Ni5Ga2P in Pbam
functional: derived from r²SCAN and from the RPA on formation and cohesion (on r²SCAN's orbitals)
disagreement between the RPA's formation energy and the functional's: 0.02 eV per atom

CrO₄Pb in No. 14
functional: HSE
computed least direct gap: 2.83 eV
experiment: optical gap 2.3 eV (at room temperature, by optical absorption, on a natural crystal)

BiGa2O5 in Pmc21
functional: r²SCAN+rVV10
volume: 11.5 Å³ per atom

Cr₇Lu₂N₉ in No. 148
functional: HSE
energy of formation: -0.97 eV per atom

BaO₆SrTaY in No. 7
functional: r²SCAN
shear modulus: 74 GPa
Young's modulus: 191 GPa

CuLaSiTi in No. 65, without spin polarization
functional: r²SCAN
volume: 20.4 Å³ per atom

Mo19O49 in P1
functional: r²SCAN+U
density: 3.59 g/cm³
energy above competing phases: 41 meV/atom

alpha-B₆O
functional: GGA-PBEsol
density: 2.64 g/cm³
energy above competing phases: -41 meV/atom
experiment: density 2.64 g/cm³ (B4C type, powder)

Y2RuO7 in Cm
functional: r²SCAN+rVV10
remark: the magnetic order is undecided
net moment: 0.00 μB per atom

O₉SeTe₂ in No. 165
functional: r²SCAN+rVV10
bulk modulus: 131 GPa

Mo2Re2H3 in P-3m1
functional: r²SCAN
energy of formation: 0.01 eV per atom

tungstenite (S₂W) in No. 194
functional: r²SCAN+rVV10
exfoliation energy: 22.8 meV/Å²
depth of a free layer's highest filled level below the vacuum's: 5.96 eV
net moment of a free layer: 0 μB per nm²
computed excess of a free layer's least direct gap over its band gap: 0.00 eV
computed excess of a free layer's band gap over the crystal's: 0.84 eV

LiScSn in No. 216
functional: r²SCAN
volume: 20.9 Å³ per atom

B₂CoLuO₆ in No. 148
functional: r²SCAN+U
volume: 9.5 Å³ per atom

orthorhombic GeMgN₂ in No. 33
functional: r²SCAN+rVV10
net moment: 0.00 μB per atom

LaO₃Rh in No. 62
functional: r²SCAN
energy of formation: -2.40 eV per atom

Fe7CoRh6 in R-3, (10-10) surface
functional: r²SCAN
surface energy: 2.27 J/m²

V3O4 in I41md
functional: HSE
largest atomic moment: 1.75 μB
magnetisation: 0.00 T
lead of parallel spins over the best other order: -116 meV per magnetic atom

Al₃CrRu in No. 65
functional: r²SCAN
net moment: 0.00 μB per atom

Bi₂NiO₅ in No. 2
functional: r²SCAN+U+rVV10
largest atomic moment: 1.66 μB
magnetisation: 0.00 T
lead of parallel spins over the best other order: -53 meV per magnetic atom

F₃₁Fe₉ in No. 164
functional: r²SCAN+U
energy of formation: -2.32 eV per atom

FeGaMn₂ in No. 123
functional: r²SCAN
energy of formation: -0.12 eV per atom

millerite (NiS) in No. 160
functional: r²SCAN+rVV10
volume: 13.6 Å³ per atom
experiment: volume 14.02 Å³/atom (diffraction)

NaScGeS4 in C2/m
functional: r²SCAN+rVV10
net moment: 0.00 μB per atom

BaCo2C2 in P4/mbm
functional: r²SCAN
largest atomic moment: 0.53 μB
magnetisation: 0.00 T
size of the spin polarisation at Fermi level: 0.00 %
lead of parallel spins over the best other order: -23.2 meV per magnetic atom

CrO₄V in No. 31, couplings: orders-hse06, transition: Curie, tesla: 5
functional: HSE06 fit to orders, Monte Carlo
Curie temperature by the fit to orders in HSE06: 24 K

Nb6NiAl in Pm-3, (210) surface
functional: r²SCAN
surface energy: 2.29 J/m²

F₇RuZn in No. 19
functional: r²SCAN+rVV10
largest atomic moment: 1.54 μB
magnetisation: 0.00 T
lead of parallel spins over the best other order: -3 meV per magnetic atom

Ni3Pd5Cu4 in P4/mmm
functional: r²SCAN
volume: 12.8 Å³ per atom

Ba2CrMnRu2H12 in Pc
functional: r²SCANh
remark: the magnetic order is undecided
net moment: 0.00 μB per atom

As₃PSn₂Zn₂ in No. 5
functional: r²SCAN+rVV10
energy of formation: -0.25 eV per atom

GaNbO₃ in No. 29
functional: r²SCAN
net moment: 0.00 μB per atom